Computed values

Formula	Space group	Case	Theory	Result	experiment
Cs3KRe2N6	Aem2	-	DD-r²SCANH with spin-orbit coupling	E_g^dir − E_g (DD-r2SCANH) 0.09 eV	-
SiO2	R32	-	HSE06	theoretical minimum direct band gap 7.48 eV	SiO2 (P42/mnm): optical gap 8.75 eV (single crystal, 290 K, optical absorption threshold)
In2 K1 Na1 O5 Zn1	P3m1	wavelength: 248, thickness: 2000, diameter: 50, bias: 3, gap: HSE06, bands: semilocal	AMSET (on r²SCAN's bands)	μ_e in the photodiode 139.4 cm² V⁻¹ s⁻¹; mobility μ_p of holes in the photodiode material 7.2 cm² V⁻¹ s⁻¹	-
Tl5TiF9	Pmc21	-	r²SCAN	ε(0) 22.6	-
Pd6Ag2P	Fm-3m	-	r²SCAN	density 10.24 g cm⁻³; energy above the convex hull of competing phases 7 meV/atom; crystal binding energy relative to isolated atoms 4.02 eV atom⁻¹; total DOS at the Fermi energy 0.35 per eV per atom	-
Ca2 O4 Pt1	Pbca	-	HSE06	a-axis lattice thermal conductivity at room temperature (BTE, HSE06) 4.38 W/m·K; κ_ph,b (300 K, HSE06 BTE) 5.06 W/m·K; c-axis κ_l at room temperature obtained by solving the BTE at the HSE06 level 3.54 W/m·K; HSE06 BTE mean free path Λ_50 at 50% thermal conductivity accumulation at room temperature 18.4 nm; average isotopically pure lattice thermal conductivity at room temperature (BTE, HSE06) 4.35 W/m·K; relative contribution of four-phonon processes to the scattering of heat-carrying modes at room temperature, from the Boltzmann transport equation with HSE06 13.2 %	-
LuS	P-6m2	(10-11) surface	r²SCAN	surface energy per unit area 1.09 J m⁻²	-
Ta3W2	I4/mmm	-	r²SCAN+rVV10	principal plasma energy ratio ħω_p,mid/ħω_p,max 1; flat-surface solar absorptance 36 %; visible light transmission (VLT) at 10 nm film thickness 22 %; −Re(ε)/Im(ε) at a wavelength of 633 nm 0.00; optical reflectivity at a wavelength of 633 nm 53 %; variation of reflectance R with polarisation at 633 nm 1 points	-